DFT results

## AgAlS<sub>2</sub> (silver thioaluminate) (#160)
HSE06 hybrid DFT results
computed minimum direct band gap: 2.822 eV
observed: AgAlS2 (I-42d): band gap 3.19 eV (the energy of the direct band-edge exciton, at 300 K, by thermoreflectance spectroscopy, on a single crystal)

## ordered In<sub>0.5</sub>Al<sub>0.5</sub>N (#156), uniaxially strained by +1.6% along [1-100]
DD-r²SCANH results
computed minimum direct band gap: 2.363 eV
observed: In0.5Al0.5N (alloy, wurtzite, P63mc): optical gap 2.56 eV (film, sputtered on sapphire, degenerate n-type 10^20-10^21 cm-3, Burstein-Moss shifted)

## Zn<sub>3</sub>Se<sub>2</sub>Te (#44), (001) in-plane biaxial strain of +3%
HSE06 hybrid DFT results
computed minimum direct band gap: 2.026 eV

## NaBSiS<sub>4</sub> (#82)
HSE06 hybrid DFT results
computed minimum direct band gap: 4.598 eV

## Rb2K3AgO2Te (Pmm2)
HSE06 hybrid DFT results
computed minimum direct band gap: 2.632 eV

## ScGaO<sub>3</sub> (#12)
DFT (PBEsol) results
computed minimum direct band gap: 2.660 eV

## SnGe5S2Te4 (Cm), +2% uniaxial strain along [100], other dimensions held
r2SCAN meta-GGA results
computed minimum direct band gap: 0.529 eV

## CaHfGeO<sub>5</sub> (#15), (001) in-plane biaxial strain of +3%
RS-DDH+SOC results
computed minimum direct band gap: 6.348 eV